Calculated properties

CHGNet 0.3.0 (machine-learned potential) gives double perovskite Ba2FeO6W (Fm-3m) ((001)-plane biaxial strain: +2%, cell clamped out of plane) an energy relative to the unstrained cell of 7.191 meV/atom and a mean in-plane stress, positive in tension of 3.948 GPa. PBEsol gives Ni3Zn3GaSb (Amm2) (+2.4% biaxial strain in the (001) plane) a lattice constant a of 4.327 Å, a lattice constant b of 5.547 Å, a lattice constant c of 9.154 Å, a density of 8.522 g/cm³, a mean distance to the nearest neighbour of 2.526 Å and a shortest distance from Ga to its first shell of neighbours of 2.508 Å. HSE06 predicts that P4S5 (P21/m) (at 3 GPa) has a computed band gap of 3.0 eV. optB88-vdW predicts that WMo2ReS8 (Pmm2) (+1.5% uniaxial strain along [001], other dimensions held) has a density of states within about 0.4 eV of the Fermi level of 0.247 states/eV per atom, an energy relative to the unstrained cell of 2.316 meV/atom and a uniaxial stress, positive in tension of 2.620 GPa. PBEsol gives PbFCl-type zirconium oxysulfide (-1% uniaxial deformation along [110]) (remark: doubtful) a mean electronic relative permittivity of 10.53 and a long-wavelength refractive index (mean over directions) of 3.245. PBE gives Ruddlesden-Popper O4Sr2Zr ((001)-plane biaxial strain: +2.4%, cell clamped out of plane) a hole mass (harmonic mean over directions) of 1.576 m_e, an energy relative to the unstrained cell of 14.27 meV/atom and a mean in-plane stress, positive in tension of 5.872 GPa. PBEsol predicts that InGaAlAs3 (Cm) has a lowest optical phonon at the zone centre (negative if imaginary) of 60.50 cm⁻¹. PBE gives rutile TiO2 (P42/mnm) a volume of 11 Å³ per atom. Measurements on it find a volume of 10.38 Å³/atom (diffraction). PBEsol predicts that LaYLu2O6 (lanthanum yttrium lutetium oxide) (Pm) has a mean electron mass of 0.55 electron masses. SevenNet-0 (machine-learned potential) gives Cu2GaAlO4 (copper gallium aluminum oxide) (P2/m) (remark: without LO-TO splitting) a top optical phonon of 683 cm⁻¹. LDA gives Na2Sn2O3 (sodium tin oxide) (R-3m) a hole mass (harmonic mean over directions) of 0.182 m_e. MACE-MPA-0 (machine-learned potential) predicts that T′-phase praseodymium cuprate (+1% (001) biaxial strain) has an energy relative to the unstrained cell of 2.788 meV/atom and a mean in-plane stress, positive in tension of 3.107 GPa. LDA predicts that Pb3ZrTi2O9 (lead zirconium titanium oxide) (Cmmm) has a mean electron mass of 0.68 electron masses. SevenNet-0 (machine-learned potential) gives KFeZr2O6 (potassium iron zirconium oxide) (Amm2) (remark: not the ground state; without LO-TO splitting) a top optical phonon of 794 cm⁻¹. optB88-vdW gives VMoCl6 (vanadium molybdenum chloride) (P-31m) (+2% (10-10) biaxial strain) a net moment of 0.5 μB per atom. PBE predicts that O8Si3Sn (C2/m) has a volume of 9 Å³ per atom.